crystal & symmetry & case & method & remark & result & lab value \\
\hline
La3Ti2AlO9 & P4/mmm & +2% biaxial strain in the (100) plane, other dimensions held & r2SCAN & - & density of states within about 0.4 eV of the Fermi level 0.356 states/eV per atom; energy relative to the unstrained cell 13.38 meV/atom; mean in-plane stress, positive in tension 8.609 GPa & - \\
As1 Sn1 & Fm-3m & using the SnP cell parameters & vdW-DF-C09 & - & density of states within about 0.2 eV of the Fermi level 0.278 states/eV per atom; mean Fermi velocity 16.24 10⁵ m/s & - \\
Al1 B3 N4 & Pmm2 & under 3 GPa pressure & GFN1-xTB (tight binding) & - & calculated band gap 0.50 eV & - \\
Al1 B3 P4 & Imm2 & - & PBE+D3(BJ) & - & volume 16.9 Å³/atom & - \\
Ge1 O4 Si1 & P21/c & uniaxial [001] strain of +2% & GLLB-SC & - & hole mass (harmonic mean over directions) 1.608 m_e & - \\
MnZnO2 & P3m1 & +0.8% uniaxial strain along [1-100] & PBEsol & not the ground state & mean transverse strain -0.317 % & - \\
beta-TaNO & P21/c & -3.6% strain along the [001] axis, no transverse cell relaxation & PBE0@PBE & - & calculated smallest direct gap 3.958 eV & unstrained TaNO (P21/c): smallest direct gap 2.67 eV (powder, optical) \\
Mg2CdZnO4 & R-3m & - & PBEsol & - & elastic constant C33 298.0 GPa; elastic constant C44 65.18 GPa; Poisson's ratio (Hill average) 0.295; longitudinal speed of sound in a polycrystal 6.716 km/s; transverse speed of sound in a polycrystal 3.620 km/s; elastic Debye temperature 552.1 K & - \\
Mg1 Te2 Zn1 & R-3m & - & PBEsol & - & formation energy -0.45 eV/atom & - \\
Hg1 Mg1 Nd1 Rb1 & F-43m & - & MS2 & not the ground state & formation energy 0.17 eV/atom & - \\
vacancy-ordered double perovskite Cs2TiCl6 & - & strained +0.75% in shear between [110] and [001] & PBEsol & - & calculated smallest direct gap 2.255 eV & - \\
Hf2 Ni1 Ru1 & P4/mmm & +1% equibiaxial strain in (001) & PBE & doubtful & energy relative to the unstrained cell 3.287 meV/atom & - \\
Co2 Fe3 & C2/m & - & PBE & - & volume 11.5 Å³/atom & - \\
MnFePt6 & P4/mmm & on the lattice of MnFeNi6 & WC & - & magnetic moment 0.88 μB/atom & - \\
2H-WS2 & P63/mmc & +3% biaxial strain in the (0001) plane & optB88-vdW & - & volume 19.3 Å³/atom & unstrained WS2 (P63/mmc): volume 17.68 Å³/atom (diffraction) \\
rocksalt HfN & Fm-3m & - & r2SCAN+rVV10 & - & density of states within about 0.4 eV of the Fermi level 0.277 states/eV per atom & - \\